HfTiS4 (space group Cmmm) (+3% biaxial strain in the (001) plane) was studied in PBE, where its a-axis lattice constant equals 8.698 angstrom, its cell parameter along the b axis equals 8.775 angstrom, its c lattice constant equals 3.498 angstrom, its calculated density equals 4.411 g/cm^3, its avg. NN distance r_NN equals 2.452 angstrom and its minimum first-shell coordination distance d_min of Ti equals 2.407 angstrom. La5Re3CoO16 (space group P-1) was studied in PBE+U, where its a-axis lattice constant equals 5.689 angstrom, its cell parameter along the b axis equals 5.690 angstrom and its c lattice constant equals 10.24 angstrom. When it is measured, c = 10.172 Å (285 K, powder neutron Rietveld, on the paper's own axes). Pb2SiGe3 (space group P3m1) (+3% biaxial strain in the (0001) plane) was studied in PBE, where its a-axis lattice constant equals 4.463 angstrom, its c lattice constant equals 10.60 angstrom, its calculated density equals 5.997 g/cm^3, its avg. NN distance r_NN equals 2.653 angstrom, its minimum first-shell coordination distance d_min of Pb equals 2.732 angstrom and its distance from Pb to its farthest first-shell neighbor equals 2.769 angstrom. Within PBE, antifluorite Na2Se (space group Fm-3m) is found to have an a-axis lattice constant of 6.837 angstrom, a calculated density of 2.596 g/cm^3, an avg. NN distance r_NN of 2.961 angstrom, a minimum first-shell coordination distance d_min of Se of 2.961 angstrom and a distance from Se to its farthest first-shell neighbor of 2.961 angstrom. As measured, Na2Se (Fm-3m) has a = 6.81 Å (fluorite, X-ray diffraction) and a density of 2.61 g/cm³ (fluorite, X-ray). Within r2SCAN, SrSnPb2 (space group P4/mmm) (at 1 GPa) is found to have an a-axis lattice constant of 4.922 angstrom, a c lattice constant of 4.916 angstrom, a calculated density of 8.655 g/cm^3, an avg. NN distance r_NN of 3.478 angstrom, a minimum first-shell coordination distance d_min of Pb of 3.478 angstrom and a distance from Pb to its farthest first-shell neighbor of 3.481 angstrom. Within PBE, Ca2Hg3Ge (space group R-3m) is found to have an a-axis lattice constant of 5.888 angstrom, a c lattice constant of 15.15 angstrom, a calculated density of 8.264 g/cm^3, an avg. NN distance r_NN of 3.131 angstrom, a minimum first-shell coordination distance d_min of Ge of 3.044 angstrom and a distance from Ge to its farthest first-shell neighbor of 3.044 angstrom. Zr2SSe2Te (space group P3m1) was studied in PBE+D3(BJ), where its a-axis lattice constant equals 3.681 angstrom, its c lattice constant equals 25.26 angstrom, its calculated density equals 5.603 g/cm^3, its avg. NN distance r_NN equals 2.688 angstrom, its minimum first-shell coordination distance d_min of Te equals 2.913 angstrom and its distance from Te to its farthest first-shell neighbor equals 2.929 angstrom. Hf3TiO8 (space group Pmm2) was studied in PBE, where its a-axis lattice constant equals 3.540 angstrom, its cell parameter along the b axis equals 7.154 angstrom, its c lattice constant equals 5.296 angstrom, its calculated density equals 8.807 g/cm^3 and its avg. NN distance r_NN equals 1.998 angstrom. Within r2SCAN, CdTe is found to have an a-axis lattice constant of 6.558 angstrom, a calculated density of 5.652 g/cm^3, an avg. NN distance r_NN of 2.840 angstrom, a minimum first-shell coordination distance d_min of Te of 2.840 angstrom and a distance from Te to its farthest first-shell neighbor of 2.840 angstrom. Experimentally, it has a = 6.48 Å (zincblende, 300 K) and a density of 5.86 g/cm³ (cubic). Ni4GeSi (space group P-6m2) was studied in r2SCAN, where its a-axis lattice constant equals 3.926 angstrom, its c lattice constant equals 4.986 angstrom, its calculated density equals 8.371 g/cm^3 and its avg. NN distance r_NN equals 2.327 angstrom. Within PBE, MgZnW2O8 (space group P2) (at 4 GPa) is found to have an a-axis lattice constant of 4.692 angstrom, a cell parameter along the b axis of 5.718 angstrom, a c lattice constant of 4.941 angstrom, a calculated density of 7.332 g/cm^3, an avg. NN distance r_NN of 1.884 angstrom and a minimum first-shell coordination distance d_min of Zn of 2.028 angstrom. Within r2SCAN, Ti2Pt2GeSi (space group Pmn21) (+0.5% uniaxial strain along [010]) is found to have an a-axis lattice constant of 3.827 angstrom, a cell parameter along the b axis of 6.431 angstrom, a c lattice constant of 7.422 angstrom, a calculated density of 10.66 g/cm^3, an avg. NN distance r_NN of 2.494 angstrom and a minimum first-shell coordination distance d_min of Ti of 2.648 angstrom. FeNiCl4 (space group C2/m) (-0.8% uniaxial strain along [010]) was studied in rev-vdW-DF2, where its a-axis lattice constant equals 11.65 angstrom, its cell parameter along the b axis equals 3.441 angstrom, its c lattice constant equals 6.072 angstrom, its calculated density equals 3.553 g/cm^3, its avg. NN distance r_NN equals 2.406 angstrom and its minimum first-shell coordination distance d_min of Cl equals 2.395 angstrom. bct Sn (space group I4/mmm) was studied in r2SCAN, where its a-axis lattice constant equals 4.026 angstrom, its c lattice constant equals 3.346 angstrom, its calculated density equals 7.267 g/cm^3 and its avg. NN distance r_NN equals 3.302 angstrom. Experiment gives it a = 3.182, c = 5.831 Å (diffraction). Experiment gives Sn (body-centred tetragonal, I41/amd) a density of 7.28 g/cm³. 4H-Ge (space group P63/mmc) (-1.5% biaxial strain in the (0001) plane) was studied in PBE, where its a-axis lattice constant equals 4.012 angstrom, its c lattice constant equals 13.42 angstrom, its calculated density equals 5.158 g/cm^3, its avg. NN distance r_NN equals 2.470 angstrom, its minimum first-shell coordination distance d_min of Ge equals 2.470 angstrom and its distance from Ge to its farthest first-shell neighbor equals 2.508 angstrom. When unstrained Ge (4-layer polytype, P63/mmc) is measured, a = 3.99, c = 13.107 Å (powder X-ray diffraction refinement). When unstrained Ge (diamond type, Fd-3m) is measured, the density is 5.35 g/cm³. Within PBEsol, Ga5N2As3 (space group C2) (-2% biaxial strain in the (100) plane) is found to have an a-axis lattice constant of 11.34 angstrom, a cell parameter along the b axis of 5.076 angstrom, a c lattice constant of 7.962 angstrom, a calculated density of 5.919 g/cm^3, an avg. NN distance r_NN of 2.102 angstrom and a minimum first-shell coordination distance d_min of N of 1.960 angstrom. WO3 (space group P-421m) was studied in LDA, where its a-axis lattice constant equals 7.560 angstrom, its c lattice constant equals 3.835 angstrom, its calculated density equals 7.026 g/cm^3 and its avg. NN distance r_NN equals 1.807 angstrom. In the lab, WO3 (P21/c) shows a density of 7.13 g/cm³. Within PBE, Ru3MnO8 (space group C2/m) (+1.5% biaxial strain in the (001) plane) is found to have an a-axis lattice constant of 9.160 angstrom, a cell parameter along the b axis of 6.188 angstrom, a c lattice constant of 4.419 angstrom, a calculated density of 6.445 g/cm^3, an avg. NN distance r_NN of 1.938 angstrom and a minimum first-shell coordination distance d_min of O of 1.927 angstrom. Within PBE+D3(BJ), NbWMo2S8 (space group Pmm2) (at 3 GPa) is found to have an a-axis lattice constant of 3.163 angstrom, a cell parameter along the b axis of 11.60 angstrom, a c lattice constant of 5.483 angstrom, a calculated density of 5.989 g/cm^3, an avg. NN distance r_NN of 2.399 angstrom and a minimum first-shell coordination distance d_min of S of 2.394 angstrom. PdRuNi2Ge2Si2 (space group Pm) (at 20 GPa) was studied in PBE, where its a-axis lattice constant equals 6.051 angstrom, its cell parameter along the b axis equals 3.009 angstrom, its c lattice constant equals 11.10 angstrom, its calculated density equals 8.652 g/cm^3, its avg. NN distance r_NN equals 2.319 angstrom and its minimum first-shell coordination distance d_min of Ni equals 2.258 angstrom. magnesite (MgCO3) (space group R-3c) was studied in PBEsol, where its a-axis lattice constant equals 4.648 angstrom, its c lattice constant equals 14.88 angstrom, its calculated density equals 3.016 g/cm^3 and its avg. NN distance r_NN equals 1.454 angstrom. When it is measured, a = 4.633, c = 15.016 Å (magnesite) and the density is 3.009 g/cm³ (calcite type, 298 K, X-ray density). Within PBEsol, Li8WO6 (space group R-3) (+3% biaxial strain in the (0001) plane) is found to have an a-axis lattice constant of 5.531 angstrom, a c lattice constant of 14.96 angstrom, a calculated density of 4.216 g/cm^3, an avg. NN distance r_NN of 1.957 angstrom, a minimum first-shell coordination distance d_min of Li of 1.914 angstrom and a distance from Li to its farthest first-shell neighbor of 2.556 angstrom. Cu2InGaO4 (space group P-3m1) (+0.5% uniaxial strain along [0001]) was studied in PBEsol, where its a-axis lattice constant equals 3.131 angstrom, its c lattice constant equals 11.60 angstrom, its calculated density equals 6.332 g/cm^3, its avg. NN distance r_NN equals 1.904 angstrom, its minimum first-shell coordination distance d_min of O equals 1.838 angstrom and its distance from O to its farthest first-shell neighbor equals 2.047 angstrom. α-CsPbCl3 (-1.6% biaxial strain in the (111) plane) was studied in PBEsol, where its a-axis lattice constant equals 5.597 angstrom, its calculated density equals 4.233 g/cm^3, its avg. NN distance r_NN equals 3.020 angstrom, its minimum first-shell coordination distance d_min of Cl equals 2.798 angstrom, its distance from Cl to its farthest first-shell neighbor equals 2.798 angstrom and its out-of-plane strain ε_⊥ for the (111) orientation equals 2.276 %. Measurements on unstrained CsPbCl3 (cubic perovskite, Pm-3m) find a = 5.599 Å (above 47 C) and a density of 4.168 g/cm³ (323 K, X-ray density).